Calculated properties

We ran GW (G0W0@PBEsol) on GaO2Tl (#46) and found that its calculated band gap is 3.42 eV.
We ran HSE06 on the (110) face of silver chloride (AgCl) (#136) (12.5 Å film) (remark: doubtful: the cells may differ in a second way, such as a distortion that only some of them made, so their differences needn't come from the stated change) and found that its ionization energy is 7.26 eV. In the lab, AgCl (Fm-3m) shows an ionisation energy of 7.55 eV (UPS).
We ran r2SCAN+rVV10 on the F8NiY2(110) surface (#12) (11.0 Å film) and found that its ionization energy is 5.41 eV.
When Sn substituting for Si (6-fold site) in Zr10Si7 (P-31m) (1 in 21) is calculated with HSE06, the substitution energy is 2.11 eV.
When the BrHSTl2(100) surface (#11) (18.0 Å film) is calculated with HSEsol, the ionization energy is 5.39 eV.
We ran PBEsol on a neutral vacant Ru site (Va_Ru) (12-fold site) in Ge6Ru7Zr4 (#229) (34-atom cell, from the pure elements) and found that its defect formation energy is 1.69 eV.
We ran LDA on a neutral vacant Cu site (Va_Cu) in Ag4CuIn (#123) (24-atom cell) and found that its density of states within about 0.4 eV of the Fermi level is 0.316 states/eV per atom.
We ran r2SCAN on ZrO2 (P42/nmc) and found that its volume is 11.3 Å³/atom. As measured, it has a volume of 11.16 Å³/atom (diffraction).
We ran r2SCAN on In2NbRh4V3 (#38) and found that its energy of formation is -0.41 eV/atom.
We ran r2SCAN on a neutral vacant Co site (Va_Co) in CoCs2Pd2S4 (#69) (36-atom cell, from the pure elements) and found that its defect formation energy is 1.82 eV.
When Ba3Ga2Ge2 (#71) is calculated with r2SCAN+rVV10, the density of states within about 0.4 eV of the Fermi level is 0.374 states/eV per atom.
We ran MS1 on the LaPRh(11-20) surface (#194) (6.1 Å film) and found that its density of states within about 0.2 eV of the Fermi level is 0.951 states/eV per atom.